Calculated properties

| crystal | symmetry | system | theory | remark | result | expt. |
|---|---|---|---|---|---|---|
| wurtzite InN | P6_3mc | +3.6% shear strain between [1-100] and [11-20] | r2SCAN meta-GGA | - | calculated energy gap 0.00 eV | unstrained InN (P63mc): band gap = 0.7 eV (photoluminescence) |
| RbKAuP | Ama2 | - | r2SCAN meta-GGA | - | hole conductivity effective mass (directional harmonic mean) 1.726 m_0 | - |
| ZnSr3Ge3Si2 | P-62m | - | HISS | - | electronic density of states near the Fermi level (within about 0.2 eV) 0.258 states/eV per atom | - |
| BN | F-43m | +1% biaxial strain in the (111) plane, other dimensions held | HSE06 hybrid DFT | - | calculated minimum vertical band gap 10.42 eV | BN (hexagonal (layered), P63/mmc): smallest direct gap = 6.42 eV (film, 300 K, photocurrent excitation spectroscopy) |
| InTa3 | P4/mmm | -2.4% biaxial strain in the (100) plane | mBEEF | - | electronic density of states near the Fermi level (within about 0.2 eV) 0.560 states/eV per atom; mean magnitude of the group velocity on the Fermi surface 3.556 10⁵ m/s; strain-induced change in total energy 15.40 meV per atom; average in-plane normal stress (+ tensile, − compressive) -5.310 GPa | - |
| Hg4SSe3 | R-3m | - | PET-OMat-S (machine-learned potential) | without LO-TO splitting | maximum zone-center phonon frequency (no LO-TO splitting) 154 cm-1 | - |
| KClF2 | C2/m | - | DFT (PBEsol) | - | calculated energy gap 3.33 eV | - |
| Mg2Sr3BaAs4 | Cm | - | HSE06 hybrid DFT | - | calculated energy gap 1.68 eV | - |
| AlSc2Y2N5 | R3m | +2% uniaxial strain along [1-100], other dimensions held | CAM-B3LYP+SOC | - | calculated minimum vertical band gap 4.976 eV; strain-induced change in total energy 5.427 meV per atom; longitudinal stress in uniaxial tension (+) or compression (−) 7.077 GPa | - |
| Pt2NbMg | P4/mmm | - | HSE06 hybrid DFT | - | minimum optical phonon frequency ω_min at the Γ point (imaginary modes negative) 90.04 cm-1 | - |
| Ag3Ca2 | P-3m1 | - | HSE06 hybrid DFT | without LO-TO splitting | maximum zone-center phonon frequency (no LO-TO splitting) 182 cm-1 | - |
| Al2RhNi | P4/mmm | - | r2SCAN meta-GGA | without LO-TO splitting | maximum zone-center phonon frequency (no LO-TO splitting) 362 cm-1 | - |